{"formula": "NaKCl2", "sg": "R-3m", "case": "on the lattice of NaAgCl2", "xc": "HSE06@PBE", "calculated direct band gap [eV]": 6.894}
{"formula": "La4Se3S", "sg": "Pm-3m", "xc": "PET-OMat-S (machine-learned potential)", "E_f [eV/atom]": -2.02}
{"formula": "Bi5SbSeTe8", "case": "sheet, -2% biaxial strain in its plane", "xc": "r2SCAN", "electron affinity χ [eV]": 4.17}
{"formula": "Mn3B", "sg": "Cmcm", "case": "on the lattice of Re3B", "xc": "PBEsol", "electronic DOS in a window of about ±0.2 eV centered on the Fermi energy [states/eV per atom]": 0.990, "degree of spin polarisation around E_F [%]": -3.50, "highest spin magnetic moment among all atomic sites [μB]": 3.039}
{"formula": "MgCd3S2Te2", "sg": "P3m1", "case": "on the lattice of MgZn3S2Te2", "xc": "PBE", "remark": "without LO-TO splitting", "highest Γ-point phonon frequency [cm⁻¹]": 393}
{"formula": "wurtzite SnC", "xc": "PET-OMAD-S (machine-learned potential)", "cell volume per atom [Å³ per atom]": 15.9}
{"formula": "YSc2In3N6", "sg": "I4mm", "xc": "r2SCAN", "E_f [eV/atom]": -0.98}
{"formula": "Co2Cu", "sg": "P-3m1", "xc": "PBEsol", "electronic DOS in a window of about ±0.4 eV centered on the Fermi energy [states/eV per atom]": 0.916, "degree of spin polarisation around E_F [%]": -53.17, "highest spin magnetic moment among all atomic sites [μB]": 1.579}
{"formula": "Li4AsH", "sg": "I4_1/a", "xc": "r2SCAN+D3(BJ)-ATM", "static ε_r": 20.3}
{"formula": "RuCoNi", "sg": "I4mm", "xc": "PBE", "density of states at the Fermi level [states/eV per atom]": 1.391, "average v_F [10⁵ m/s]": 3.174, "degree of spin polarisation around E_F [%]": -2.92, "highest spin magnetic moment among all atomic sites [μB]": 1.153}
{"formula": "RhCo", "sg": "R-3m", "case": "-3% biaxial strain in the (0001) plane", "xc": "PBE", "calculated bandgap [eV]": 0.00}
{"formula": "CsGaTe2", "sg": "C2/c", "case": "-1% biaxial strain in the (010) plane", "xc": "PBEsol", "strain energy [meV per atom]": 0.850, "average in-plane stress (tensile positive) [GPa]": -0.300}
{"formula": "ZrSiO4", "sg": "P-4m2", "case": "at 5 GPa", "xc": "RPBE", "cell volume per atom [Å³ per atom]": 10.3, "observed": "ZrSiO4 (I41/amd) at ambient pressure: volume = 10.97 Å³/atom (diffraction)"}
{"formula": "In2Ga2AlP5", "sg": "R3m", "case": "-3.6% biaxial strain in the (0001) plane, other dimensions held", "xc": "r2SCAN+rVV10", "calculated direct band gap [eV]": 1.436}
{"formula": "Al4Se3", "sg": "R-3m", "xc": "rev-vdW-DF2", "cell volume per atom [Å³ per atom]": 20.2}
{"formula": "SnS2", "sg": "Fd-3m", "case": "-0.8% uniaxial strain along [111]", "xc": "PBE0@PBE", "calculated direct band gap [eV]": 2.789, "observed": "unstrained SnS2 (P-3m1): smallest direct gap = 2.88 eV (optical measurement)"}
{"formula": "GeSi2O6", "sg": "C2/c", "case": "on the lattice of TiSi2O6", "xc": "PBE", "nearest-neighbor distance averaged over all atoms [Å]": 1.668, "average Ge-site bond length (6 nearest neighbors) [Å]": 1.983}
{"formula": "HfZrO4", "sg": "P2_1", "case": "+3% biaxial strain in the (010) plane", "xc": "HSE06@PBE", "calculated bandgap [eV]": 6.05}
{"formula": "Fe2Pt3Co3", "sg": "P4mm", "case": "+2.4% biaxial strain in the (001) plane, other dimensions held", "xc": "PBEsol", "calculated bandgap [eV]": 0.00}
{"formula": "AuBiO2", "sg": "P4mm", "xc": "PBE+D3(BJ)", "remark": "doubtful", "electronic DOS in a window of about ±0.2 eV centered on the Fermi energy [states/eV per atom]": 0.120}
{"formula": "Nb4CN3", "sg": "Pm", "case": "-0.5% biaxial strain in the (100) plane", "xc": "PBE", "electronic DOS in a window of about ±0.2 eV centered on the Fermi energy [states/eV per atom]": 0.453, "strain energy [meV per atom]": 0.494, "average in-plane stress (tensile positive) [GPa]": -1.095}
{"formula": "Mg3Co5O8", "sg": "P3m1", "xc": "PBEsol", "remark": "not the ground state", "cell volume per atom [Å³ per atom]": 11.4}
{"formula": "Cd3CSe", "sg": "Pmmm", "xc": "MACE-MPA-0 (machine-learned potential)", "remark": "doubtful: it relaxed to a cell whose proportions differ from the given one's by over 8%", "cell volume per atom [Å³ per atom]": 21.5}
{"formula": "YSc3AlN5", "sg": "Cm", "case": "-1% biaxial strain in the (010) plane", "xc": "PET-OMat-S+D3(BJ) (machine-learned potential)", "strain energy [meV per atom]": 2.976, "average in-plane stress (tensile positive) [GPa]": -4.357}
{"formula": "GaAsP2Se6", "sg": "P2_1", "xc": "rev-vdW-DF2", "length of lattice vector a [Å]": 6.681, "unit cell dimension b [Å]": 7.450, "unit-cell parameter c [Å]": 9.923, "density ρ [g/cc]": 4.576, "nearest-neighbor distance averaged over all atoms [Å]": 2.316, "∠(a, c) of the conventional cell [degrees]": 91.36}
{"formula": "TaRuCoAl", "sg": "P4mm", "case": "+1.5% biaxial strain in the (001) plane", "xc": "PBE", "remark": "without LO-TO splitting", "highest Γ-point phonon frequency [cm⁻¹]": 367}
{"formula": "TiCrN2", "sg": "Fd-3m", "xc": "LDA", "electronic DOS in a window of about ±0.4 eV centered on the Fermi energy [states/eV per atom]": 0.688, "degree of spin polarisation around E_F [%]": 28.36, "highest spin magnetic moment among all atomic sites [μB]": 1.941}
{"formula": "cubic perovskite KMgF3", "sg": "Pm-3m", "case": "+1.2% biaxial strain in the (001) plane", "xc": "PBE", "strain energy [meV per atom]": 1.170, "average in-plane stress (tensile positive) [GPa]": 1.561}
{"formula": "W2NbVS8", "sg": "Pmm2", "xc": "rSCAN", "remark": "doubtful: it includes the strain energy of another functional's geometry", "E_f [eV/atom]": -0.97}
{"formula": "MgZn5O6", "sg": "Cm", "case": "+2.4% uniaxial strain along [100]", "xc": "PBE", "CBM effective mass [m_0]": 0.19}
{"formula": "wurtzite CdS", "xc": "rSCAN", "CBM effective mass [m_0]": 0.16, "observed": "electron mass = 0.21 m_e (wurtzite, 300 K)"}
{"formula": "MgAgHgSn", "sg": "F-43m", "xc": "PBE", "remark": "doubtful: it includes the strain energy of another functional's geometry", "E_f [eV/atom]": 0.07}